With PBE+U, we obtain for hexagonal gadolinium palladium arsenide GdPd6As4 [P-6m2] a formation energy of -0.56 eV/atom.
Experimentally, unstrained BaTiO3 (Pm-3m) has a volume of 12.86 Å³/atom (diffraction). Calculations on cubic BaTiO3 [Pm-3m] (-1.5% uniaxial strain along [111]) with LDA yield a volume of 12.2 Å³/atom.
Calculations on monoclinic InGaPAs [Cm] with AM05 yield a calculated band gap of 0.35 eV.
Calculations on monoclinic lead cadmium sulfide PbCd2S3 [Cc] (P1 order) with MACE-MPA-0 (machine-learned potential) yield a volume of 28.9 Å³/atom.
Calculations on TiMoAl2 [Pmmm] with MACE-MPA-0 (machine-learned potential) yield a formation energy of -0.32 eV/atom.
Calculations on trigonal silver chloride Ag2Cl [P-3m1] with LDA yield a density of states within about 0.2 eV of the Fermi level of 0.163 states/eV per atom and a mean Fermi velocity of 9.243 10⁵ m/s.
With PBE, we obtain for monoclinic niobium molybdenum chromium nitride NbMo2CrN4 [P2/m] a shortest distance from Cr to its first shell of neighbours of 2.101 Å and a longest distance from Cr to its first shell of neighbours of 2.117 Å.
In the lab, unstrained TiN (cubic, Fm-3m) shows a density of 5.4 g/cm³ (293 K). In the lab, unstrained TiN (fcc, Fm-3m) shows a = 4.24 Å (bulk). With PBEsol, we obtain for rocksalt TiN [Fm-3m] (+2.4% biaxial strain in the (111) plane) a lattice constant a of 4.251 Å, a density of 5.355 g/cm³, a mean distance to the nearest neighbour of 2.126 Å, a shortest distance from Ti to its first shell of neighbours of 2.126 Å, a longest distance from Ti to its first shell of neighbours of 2.126 Å and a strain normal to the (111) plane of -1.644 %.
With PBEsol, we obtain for orthorhombic lead cadmium tin sulfide Pb3CdSn2S6 [Cmmm] a volume of 24.1 Å³/atom.
Calculations on orthorhombic BeZnSeTe [Pmm2] (+3.6% biaxial strain in the (100) plane, other dimensions held) with SCAN yield a calculated band gap of 1.41 eV.
Calculations on a freestanding sheet of tungsten selenide WSe2 with PBE yield a mean in-plane Young's modulus of the sheet of 115.9 N/m.
Calculations on trigonal Nb5MoC3B3 [P3m1] with PBE yield a density of states within about 0.4 eV of the Fermi level of 0.439 states/eV per atom.
With r2SCAN+D3(BJ)-ATM+SOC, we obtain for trigonal gallium aluminum antimonide GaAl2Sb3 [P3m1] (+0.8% biaxial strain in the (10-10) plane) an energy relative to the unstrained cell of 1.326 meV/atom and a mean in-plane stress, positive in tension of 0.912 GPa.
With AM05, we obtain for monoclinic LiFeP2O7 [P2_1] (no spin) (remark: doubtful: it includes the strain energy of another functional's geometry) an energy relative to the ferromagnetic start of 1244 meV per Fe atom.
With PBEsol, we obtain for HfSnO4 [P21/c] (+2% uniaxial strain along [001]) a lattice constant a of 5.808 Å, a lattice constant b of 4.729 Å, a lattice constant c of 5.877 Å, a density of 8.079 g/cm³, a mean distance to the nearest neighbour of 2.070 Å and a shortest distance from Hf to its first shell of neighbours of 2.080 Å.
Calculations on rhombohedral sodium lanthanum iron oxide NaLa2FeO6 [R-3] (-1% biaxial strain in the (11-20) plane) with LAK (remark: doubtful) yield a hole mass (harmonic mean over directions) of 4.231 m_e.
With PBEsol, we obtain for Sr2TiRuO6 [P4/mmm] (+2.4% biaxial strain in the (100) plane) a magnetic moment of 0.05 μB/atom.
With revPBE, we obtain for trigonal Fe-Ni compound Fe2Ni [P-3m1] (+1.5% biaxial strain in the (10-10) plane, other dimensions held) a magnetic moment of 1.94 μB/atom.
Calculations on ZrCo6Ge3Si3 [P-6m2] (-1% biaxial strain in the (0001) plane) with SevenNet-l3i5 (machine-learned potential) yield a volume of 12.5 Å³/atom.
Calculations on monoclinic Y2Al3B3N8 [Pm] (on the lattice of In2Al3B3N8) with PBEsol yield a calculated band gap of 1.24 eV.
Calculations on trigonal scandium aluminum nitride ScAlN2 [P3m1] with PBE (remark: without LO-TO splitting) yield a highest zone-center phonon of 654 cm-1.
With optB88-vdW, we obtain for tetragonal strontium ruthenium nitride SrRuN2 [P4/nmm] (on the lattice of SrSnN2) a density of states within about 0.2 eV of the Fermi level of 0.720 states/eV per atom.
When SnS2 (P-3m1) is measured, the band gap is 2.28 eV (single crystal, 300 K, indirect, XPS and IPES). Calculations on cubic tin sulfide SnS2 [Fd-3m] with HSE06 yield a calculated band gap of 1.89 eV.
Calculations on orthorhombic ruthenium cobalt nickel silicide RuCoNi2Si8 [Cmmm] (+0.75% biaxial strain in the (001) plane) with PET-OMat-S (machine-learned potential) yield an energy relative to the unstrained cell of 0.965 meV/atom and a mean in-plane stress, positive in tension of 1.441 GPa.
With EAM (force field), we obtain for orthorhombic Ta-W compound TaW2 [Fmmm] (-0.75% biaxial strain in the (001) plane) (remark: without LO-TO splitting) a highest zone-center phonon of 200 cm-1.
With LDA, we obtain for orthorhombic ZnSiN2 [Pna2_1] (at 15 GPa) (remark: doubtful) a hole mass (harmonic mean over directions) of 1.093 m_e.
With PBEsol0, we obtain for rhombohedral zinc titanium chloride ZnTiCl6 [R-3] a calculated band gap of 3.62 eV.
With PBE, we obtain for rhombohedral Co-Ag compound Co2Ag3 [R-3m] a density of 9.630 g/cm³, a mean distance to the nearest neighbour of 2.757 Å, a lattice constant a of 2.757 Å, a lattice constant c of 34.69 Å and a mean distance from the Ag site to its 12 nearest neighbours of 2.798 Å.
With PET-MAD-S 1.6 (machine-learned potential), we obtain for tetragonal tungsten molybdenum oxide W3MoO12 [P4mm] a volume of 14.0 Å³/atom.
In the lab, Pt (Fm-3m) shows a density of 21.4 g/cm³ (at STP) and a = 3.924 Å (cubic). Calculations on face-centered cubic Pt with PBE yield a density of 20.80 g/cm³, a mean distance to the nearest neighbour of 2.803 Å, a lattice constant a of 3.964 Å and a mean distance from the Pt site to its 12 nearest neighbours of 2.803 Å.
With revPBE+U, we obtain for trigonal cadmium magnesium telluride CdMgTe2 [P3m1] (at 1.5 GPa) a calculated smallest direct gap of 1.390 eV.
Calculations on hexagonal yttrium indium silicide YIn3Si2 [P6/mmm] with PBEsol yield a density of 5.902 g/cm³, a mean distance to the nearest neighbour of 2.967 Å, a lattice constant c of 4.785 Å and a mean distance from the In site to its 8 nearest neighbours of 2.898 Å.